Within r2SCAN, Ag2CdGeS4 (space group I-42m) (-2% uniaxial strain along [100]) (remark: without LO-TO splitting) is found to have a highest-frequency Γ mode without LO–TO splitting of 374 cm^-1.
beta-MoB (space group #63) (under biaxial strain of +3.6% in the (100) plane) was studied in r2SCAN (remark: without LO-TO splitting), where its highest-frequency Γ mode without LO–TO splitting equals 610 cm^-1.
Within r2SCAN, CuIn3Sb2S2 (space group P-4m2) (remark: without LO-TO splitting) is found to have a highest-frequency Γ mode without LO–TO splitting of 267 cm^-1.
Ba₂ZnO₃ (space group #62) (at the lattice parameters of Sr₂ZnO₃) was studied in HSE06 (remark: without LO-TO splitting), where its highest-frequency Γ mode without LO–TO splitting equals 565 cm^-1.
SrPb₂Te₃ (space group #164) was studied in rev-vdW-DF2 (remark: without LO-TO splitting), where its highest-frequency Γ mode without LO–TO splitting equals 135 cm^-1.
Sr₂BaPbTe₄ (space group #10) was studied in PBEsol (remark: without LO-TO splitting), where its highest-frequency Γ mode without LO–TO splitting equals 137 cm^-1.
Within HISS, TiRhCu (space group #15) (remark: without LO-TO splitting) is found to have a highest-frequency Γ mode without LO–TO splitting of 288 cm^-1.
Zr3P4 (space group I-43d) was studied in PET-OMat-S (machine-learned potential) (remark: without LO-TO splitting), where its highest-frequency Γ mode without LO–TO splitting equals 311 cm^-1.
MgHgZn₂Te₄ (space group #82) was studied in r2SCAN (remark: without LO-TO splitting), where its highest-frequency Γ mode without LO–TO splitting equals 249 cm^-1.
Within HSE06, YPdCd₄ (space group #216) (remark: without LO-TO splitting) is found to have a highest-frequency Γ mode without LO–TO splitting of 233 cm^-1.
Within r2SCAN, IrIn₆ (space group #123) (under biaxial strain of -3% in the (001) plane) (remark: without LO-TO splitting) is found to have a highest-frequency Γ mode without LO–TO splitting of 168 cm^-1.
Within HSE06, VGe₂ (space group #180) (remark: without LO-TO splitting) is found to have a highest-frequency Γ mode without LO–TO splitting of 297 cm^-1.
MgRuPdIn (space group #216) (under biaxial strain of -0.8% in the (111) plane) was studied in r2SCAN (remark: without LO-TO splitting), where its highest-frequency Γ mode without LO–TO splitting equals 285 cm^-1.
Ga₂S₂Se (space group #44) was studied in r2SCAN (remark: without LO-TO splitting), where its highest-frequency Γ mode without LO–TO splitting equals 339 cm^-1.
Within MACE-MPA-0 (machine-learned potential), ZrS₂ (space group #227) (remark: without LO-TO splitting) is found to have a highest-frequency Γ mode without LO–TO splitting of 311 cm^-1. In the lab, ZrS2 (1T trigonal (phase I), P-3m1) shows a highest zone-centre phonon of 332.7 cm⁻¹ (powder, Raman scattering).
Fe3Cu (space group P63/mmc) was studied in PBEsol (remark: without LO-TO splitting), where its highest-frequency Γ mode without LO–TO splitting equals 319 cm^-1.
Within PBEsol, half-Heusler ScPtSb (space group #216) (remark: without LO-TO splitting) is found to have a highest-frequency Γ mode without LO–TO splitting of 229 cm^-1.
Au₂AgNiIn₂ (space group #5) (under biaxial strain of +3% in the (010) plane) was studied in PET-OMat-S (machine-learned potential) (remark: without LO-TO splitting), where its highest-frequency Γ mode without LO–TO splitting equals 192 cm^-1.
Within PBEsol, Y₃Sc₂GaN₆ (space group #12) (remark: without LO-TO splitting) is found to have a highest-frequency Γ mode without LO–TO splitting of 604 cm^-1.
Within MEAM (force field), B1 TiC (+1.5% strain along the [110] axis, no transverse cell relaxation) (remark: without LO-TO splitting) is found to have a highest-frequency Γ mode without LO–TO splitting of 708 cm^-1.
Within rVV10, AgNCO (space group #11) (remark: without LO-TO splitting) is found to have a highest-frequency Γ mode without LO–TO splitting of 2158 cm^-1. As measured, AgNCO (P21/m) has a highest zone-centre phonon of 2152 cm⁻¹ (powder, FT-IR absorption).
Cd3HgZn2Se6 (space group P3m1) was studied in Stillinger-Weber (force field) (remark: without LO-TO splitting), where its highest-frequency Γ mode without LO–TO splitting equals 314 cm^-1.
BiSbSe₃ (space group #160) (at a pressure of 3 GPa) was studied in r²SCAN+D3(BJ) (remark: without LO-TO splitting), where its highest-frequency Γ mode without LO–TO splitting equals 207 cm^-1.
Within PBEsol, BeHgGeSe₄ (space group #82) (remark: without LO-TO splitting) is found to have a highest-frequency Γ mode without LO–TO splitting of 492 cm^-1.
ZrCl₄ (space group #121) was studied in HSE06+D3 (remark: without LO-TO splitting), where its highest-frequency Γ mode without LO–TO splitting equals 410 cm^-1.
CsKSbF₆ (space group #156) was studied in SevenNet-0 (machine-learned potential) (remark: without LO-TO splitting), where its highest-frequency Γ mode without LO–TO splitting equals 478 cm^-1.
Within PET-MAD-S 1.6 (machine-learned potential), ordered AlP₀.₄Sb₀.₆ (space group #160) (remark: without LO-TO splitting) is found to have a highest-frequency Γ mode without LO–TO splitting of 425 cm^-1.
chalcopyrite CuGaTe₂ (+1% [100] uniaxial strain) was studied in HSE06 (remark: without LO-TO splitting), where its highest-frequency Γ mode without LO–TO splitting equals 208 cm^-1.
Within HISS, ordered Sn₁.₅Si₁.₅Pb (space group #38) (remark: without LO-TO splitting) is found to have a highest-frequency Γ mode without LO–TO splitting of 412 cm^-1.
GaP (space group P42/mnm) was studied in PET-OMAD-S (machine-learned potential) (remark: without LO-TO splitting), where its highest-frequency Γ mode without LO–TO splitting equals 383 cm^-1. When GaP (F-43m) is measured, the highest zone-centre phonon is 364.2 cm⁻¹ (far-infrared ellipsometry).
Within PBEsol, Hg₇STe₆ (space group #166) (remark: without LO-TO splitting) is found to have a highest-frequency Γ mode without LO–TO splitting of 153 cm^-1.
NaAgGa2Te4 (space group I-4) (-2.25% biaxial strain in the (001) plane) was studied in WC (remark: without LO-TO splitting), where its highest-frequency Γ mode without LO–TO splitting equals 213 cm^-1.